First-principles data

the monoclinic Pb<sub>2</sub>Cd<sub>2</sub>S<sub>3</sub>Te(010) surface (No. 8) (film thickness 4.1 Å) was studied in GAM, where its ionization potential equals 5.2 eV.
monoclinic W<sub>2</sub>Mo<sub>2</sub>SeTe<sub>7</sub> (No. 8) was studied in r²SCAN+rVV10, where its lattice constant a equals 28.90 Å, its lattice constant b equals 3.514 Å, its lattice constant c equals 6.088 Å, its density equals 8.416 g/cm³, its mean distance to the nearest neighbour equals 2.679 Å and its mean distance from Se to its 3 nearest neighbours equals 2.558 Å.
the tetragonal V<sub>4</sub>W<sub>3</sub>Cr(110) surface (No. 123) (film thickness 8.5 Å) was studied in HSE, where its density of states within about 0.2 eV of the Fermi level equals 0.753 states/eV per atom.
Experiment gives La2MnNiO6 (P21/c) an optical gap of 1.42 eV (assuming direct allowed transitions, at an unstated temperature, from a Tauc plot of absorption, on a polycrystal). Experiment gives La2MnNiO6 (double perovskite) an ordered moment of 3 μB (ceramic, for Mn, neutron diffraction). monoclinic La<sub>2</sub>MnNiO<sub>6</sub> was studied in HSE, where its calculated widest gap near the Fermi level equals 2.920 eV, its calculated gap between filled and empty levels equals 2.920 eV and its largest spin moment on one atom equals 2.822 μB.
Within r²SCAN, Li2BrI (I-42d) is found to have a calculated smallest direct gap of 5.050 eV.
A neutral La-on-Ag antisite in La2AgGa2 (C2/m) (30-atom cell, from the pure elements) was studied in r²SCAN, where its formation energy equals 0.9 eV.
Within HSE, the point defect Si<sub>P</sub> in hexagonal Cu<sub>3</sub>P (1 out of 6) (remark: doubtful: it includes the strain energy of another functional's geometry) is found to have a substitution energy of 0.2 eV.
Within OFR2, a neutral Al vacancy (site 6 of 6) in RuNiCu4Al6 (P4mm) (48-atom cell) is found to have a density of states within about 0.4 eV of the Fermi level of 0.302 states/eV per atom.
Within PET-OMat-S (machine-learned potential), Co substituting for Ni in IrRhNi2Al4 (P4/mmm) (1 in 8) is found to have a substitution energy of 0.1 eV.
The point defect Cu<sub>Au</sub> in hexagonal PdAuAg<sub>6</sub> (No. 187) (1 out of 6) was studied in DFT-LDA, where its density of states within about 0.4 eV of the Fermi level equals 0.270 states/eV per atom.
Within r²SCAN, the point defect Sr<sub>Ba</sub> (next to 2 Pt and 1 S) in rhombohedral Ba<sub>8</sub>Pt<sub>3</sub>S (No. 166) (12.5% Sr doping) is found to have a lattice constant a of 9.147 Å, a lattice constant c of 22.57 Å, a mean distance from the doped site to its 3 nearest neighbours of 3.056 Å and a change in volume per atom of -2.266 %.
The point defect Hf<sub>Ti</sub> in orthorhombic Ti<sub>2</sub>MoGe<sub>6</sub> (No. 21) (1 out of 8) was studied in r²SCAN, where its lattice constant a equals 4.907 Å, its lattice constant b equals 8.526 Å, its lattice constant c equals 6.726 Å, its mean distance from the doped site to its 10 nearest neighbours equals 2.806 Å and its change in volume per atom equals 1.016 %.